Computed values

Formula  Space group  System  experiment  Method  Remark  Result
YSc2InN4  Pmm2  -  -  WC  doubtful: it includes the strain energy of another functional's geometry  formation energy -1.64 eV atom⁻¹
Ca3NiReSe7  I4mm, #107  under 3 GPa  -  PBEsol  -  cell parameter a 4.061 Å; c-axis length 31.22 Å; ρ 5.920 g/cm³; mean nearest-neighbour (NN) spacing 2.547 Å; min. Re–1NN distance 2.426 Å; first-shell Re bond distance (max.) 2.443 Å
ZrO2 (zirconium oxide)  P42/nmc, #137  -  band gap = 5.8 eV (tetragonal)  GW (G₀W₀@PBE)  -  computed Eg 5.50 eV
cubic barium titanium oxide  -  -  -  PBEsol  doubtful  min. optical phonon freq. at Γ (imag. as negative) -180.0 cm-1
TaO2F (tantalum dioxide fluoride)  P42/mmc, #131  ε_biax = -2.4% in the (100) plane  -  PBEsol  -  strain energy 35.09 meV per atom; mean in-plane stress σ∥ (positive = tensile) -16.05 GPa
F2H2KSc  R3m, #160  -  -  vdW-DF-cx  -  computed Eg 3.43 eV
AsScSe2Te  -  free-standing 2D crystal, lattice fixed to that of ScSbSe2Te  -  PBEsol  doubtful  VBM depth below vacuum 4.98 eV
HfZrTi2O8  Cmm2  +1% uniaxial strain along [100], other dimensions held  -  r2SCAN  without LO-TO splitting  ω_max(Γ) 791 cm-1
BP (boron monophosphide)  P-6m2, #187  -  BP (F-43m): Poisson's ratio = 0.19  LDA  -  C33 25.97 GPa; C44 6.63 GPa; Poisson's ratio (Hill) 0.230
grattarolaite (Fe3O7P)  R3m, #160  -  -  mBJ  not the ground state  magnetization M 1.36 μB per atom
AuCr2Li3O6  C2/m, #12  -  -  PBE+U  -  magnetization M 0.00 μB per atom
WMoS4  P-6m2  +2% biaxial strain in the (0001) plane  unstrained WMoS4 (alloy, P63/mmc): band gap = 1.4 eV (photoluminescence at ambient conditions)  HSE06@PBE  -  computed Eg 1.16 eV
AlGaN2  Pmc21, #26  lattice fixed to that of InAlN2  -  PET-OMat-S (machine-learned potential)  -  min. optical phonon freq. at Γ (imag. as negative) 141.0 cm-1
MnCo3PbGa3  R3  +2% biaxial strain in the (0001) plane, other dimensions held  -  PBEsol  -  mean nearest-neighbour (NN) spacing 2.459 Å; min. Pb–1NN distance 2.625 Å; first-shell Pb bond distance (max.) 3.183 Å
C3Hf2Ti  I4/mmm, #139  -  -  PBE  -  ρ0λ within the basal plane 29.89 10⁻¹⁶ Ω m²; (ρλ)_c 28.70 10⁻¹⁶ Ω m²; Poisson's ratio (Hill) 0.203; longitudinal wave velocity of the polycrystalline aggregate 6.785 km/s; aggregate shear-wave velocity VS 4.143 km/s; Debye characteristic temperature from elastic data 597.4 K
TlCu4Se3  P4/mmm  -  -  PBEsol  -  formation energy -0.17 eV atom⁻¹